Simulation summary

Crystal  Symmetry  Functional  Volume per atom [Å³/atom]  lab value
orthorhombic MnFeB  Fddd  r²SCAN  10  -
hexagonal Mn₇C₃  P6₃mc  r²SCAN  10  Mn7C3 (Pnma): volume 9.46 Å³/atom (298 K, diffraction)
Cu3Nb2N3S  P1  r²SCAN+rVV10  12  -
triclinic LaWO₅  P-1  r²SCAN+rVV10  13  -